We ran GGA-PBE on AlPO<sub>4</sub> (I-4) and found that its mean atomic volume is 16.0 A^3/atom. When it is measured, the volume is 12.94 Å³/atom (diffraction). We ran r2SCAN meta-GGA on MnSiO3 (R-3) and found that its crystallographic density D<sub>x</sub> is 4.599 g/cm3, its mean nearest-neighbour distance is 1.831 Å, its lattice constant a is 4.781 Å, its c lattice constant is 14.34 Å and its mean Si-site bond distance (CN = 6) is 1.797 Å. In experiments on MnSiO3 (rhodonite, triclinic, P-1), the density is 3.72 g/cm³. When high quartz (SiO<sub>2</sub>) (+1.5% (10-10) biaxial strain, out-of-plane dimension fixed) is calculated with HSE06@PBE, the computed smallest valence-to-conduction band gap at the same k-point is 7.490 eV. Measurements on unstrained SiO2 (P42/mnm) find an optical gap of 8.75 eV (single crystal, 290 K, optical absorption threshold). We ran MACE-MPA-0 (machine-learned potential) on CsRbZrF<sub>6</sub> (P-3m1) ([1-100] axis strained uniaxially by +1.5%) and found that its strain energy is 0.289 meV atom⁻¹ and its axial stress under uniaxial loading (tensile positive) is 0.286 GPa. We ran GGA-PBEsol on Fe2TiO5 (Cmcm) (+3% biaxial strain in the (100) plane) and found that its magnetic moment per atom is 0.00 μB/atom. We ran r2SCAN meta-GGA on Ag2In2SeS3 (C2) and found that its E<sub>form</sub> is -0.58 eV atom⁻¹. We ran GGA-PBE on CrTi2N3 (P-3m1) and found that its DOS within ~0.2 eV of E<sub>F</sub> is 0.482 states/eV per atom, its spin polarisation of the electronic states near the Fermi level is 14.20 %, its largest on-site spin moment is 2.279 μB, its directionally averaged bare plasma frequency is 5.509 eV, its in-plane Drude plasma frequency is 5.644 eV and its free-carrier plasma energy in the c direction is 5.230 eV. When RuCo<sub>2</sub>PtSi<sub>8</sub> (P4/mmm) is calculated with SevenNet-l3i5 (machine-learned potential) (remark: doubtful: it relaxed to a cell whose proportions differ from the given one's by over 8%), the E<sub>form</sub> is -0.48 eV atom⁻¹.